{"formula": "GeSc2SeTe3", "sg": "Imm2", "case": "(010) facet, 5.9 Å film", "xc": "DFT (PBE)", "electron affinity [eV]": 4.20}
{"formula": "PbSbO2Br", "sg": "I4mm", "case": "(100) facet, 5.9 Å film", "xc": "DFT (PBE)", "electron affinity [eV]": 4.11}
{"formula": "GaAlP2", "sg": "P3m1", "case": "(11-20) surface, 3.8 Å film", "xc": "HSE06@PBE", "electron affinity [eV]": 3.47}
{"formula": "Ti2N2O", "sg": "Cmc21", "case": "(010) surface, 9.0 Å film", "xc": "DFT (LDA)", "electron affinity [eV]": 2.89}
{"formula": "Pt4SeS7", "case": "neutral Pt vacancy (next to 6 S) in a sheet, 36-atom cell", "xc": "BLYP", "remark": "doubtful", "electron affinity [eV]": 5.64}
{"formula": "Ge2BiSb3Te8", "sg": "Pm", "case": "sheet, 1 layer", "xc": "vdW-DF-cx", "remark": "doubtful", "electron affinity [eV]": 4.20}
{"formula": "beta-gallia", "sg": "C2/m", "case": "(100) facet, 17.9 Å film", "xc": "RPBE", "electron affinity [eV]": 4.78, "measured": "electron affinity 4 eV (single crystal, (100) face, photoemission spectroscopy)"}
{"formula": "Pb3SSe2", "sg": "Immm", "case": "(001) facet, 13.0 Å film", "xc": "DFT (r2SCAN)", "electron affinity [eV]": 3.65}
{"formula": "silver(I) chloride", "case": "film with its surfaces parallel to the (001) planes, about 11 Å thick, with Li for the outermost Ag", "xc": "DFT (LDA)", "electron affinity [eV]": 3.79}
{"formula": "2H-aluminium phosphide", "case": "(10-10) facet, 6.7 Å film", "xc": "hybrid DFT (HSE06)", "electron affinity [eV]": 3.65}
{"formula": "In2BrI", "sg": "Amm2", "case": "(110) surface, 9.8 Å film", "xc": "DFT (PBE)", "electron affinity [eV]": 3.44}
{"formula": "Ga2In3As3Sb2", "sg": "R3m", "case": "(11-20) facet, 8.8 Å film", "xc": "DFT (PBE)", "electron affinity [eV]": 4.01}
{"formula": "actinium nitride", "sg": "P63mc", "case": "(10-10) facet, 7.3 Å film", "xc": "DFT (r2SCAN)", "electron affinity [eV]": 1.59}
{"formula": "beta-MgCl2", "sg": "P-3m1", "case": "sheet, 1 layer", "xc": "PBE+D3(BJ)", "electron affinity [eV]": 2.13}
{"formula": "Cd5S3Se2", "sg": "Cm", "case": "(010) facet, 4.3 Å film", "xc": "vdW-DF-cx", "electron affinity [eV]": 3.62}
{"formula": "ZnK4P2", "sg": "R-3m", "case": "(11-20) facet, 11.3 Å film", "xc": "DFT (LDA)", "electron affinity [eV]": 2.44}